DFT results

Task: estimate the GFN1-xTB (tight binding) result for Al6SbAs5 (R3).
Answer: mean atomic volume 22 Å³ per atom

Task: estimate the HSE06 result for metacinnabar (HgS) (under biaxial strain of +1.5% in the (001) plane) (remark: doubtful: the k-mesh, or the interpolation on it, may be too coarse).
Answer: mean atomic volume 26 Å³ per atom
Experimentally, unstrained HgS (F-43m) has a volume of 25.05 Å³/atom (diffraction).

Task: estimate the HSE06 result for LaY3Ag2 (P4/mmm) (uniaxial [110] strain of +2.4%).
Answer: mean atomic volume 29 Å³ per atom

Task: estimate the PBEsol result for ZrTaCSn (P3m1) (P3m1 order with 33% unlike pairs).
Answer: mean atomic volume 16 Å³ per atom

Q: What does PET-OMat-S (machine-learned potential) give for ZrScTi2V2Ru2 (P-4m2)?
A: The mean atomic volume is 17 Å³ per atom.

Task: estimate the PBEsol result for Cu2Nb2SeS5 (Cm).
Answer: mean atomic volume 16 Å³ per atom

Q: What does PET-OMat-S (machine-learned potential) give for Cs2MgClI3 (Immm)?
A: The mean atomic volume is 43 Å³ per atom.

Q: What does r2SCAN+D3(BJ)-ATM give for Rb2TeSeS4 (P1) (-1.2% uniaxial strain along [001])?
A: The mean atomic volume is 31 Å³ per atom.